formula & symmetry & theory & result & measured \\
\hline
Cd1 Hg1 Te2 & P4/mmm & PBE & DOS within ~0.2 eV of E$_F$ 0.451 states/eV per atom; mean Fermi velocity ⟨v$_F$⟩ 7.133 10⁵ m/s & - \\
CdFeCr2O6 & Pmc21 & PBE+U & net spin moment 0.0 μ_B/atom & - \\
CrSi2 & P6422 & MACE-MPA-0 (machine-learned potential) & C$_{44}$ 144.7 GPa; VRH Poisson's ratio 0.225; longitudinal sound velocity v$_l$ (polycrystalline) 8.809 km s⁻¹; transverse sound velocity v$_t$ of the polycrystalline aggregate 5.249 km s⁻¹; Θ$_D$ (elastic) 757.8 K & C44 = 149.1 GPa (single crystal), Poisson's ratio = 0.16 (single crystal), Debye temperature = 793 K (single crystal, from elastic constants, from the single-crystal elastic constants of Nakamura) \\
Ga2AlPAs2 & I-4m2 & PBEsol+D3(BJ) & volume 22 Å3/atom & - \\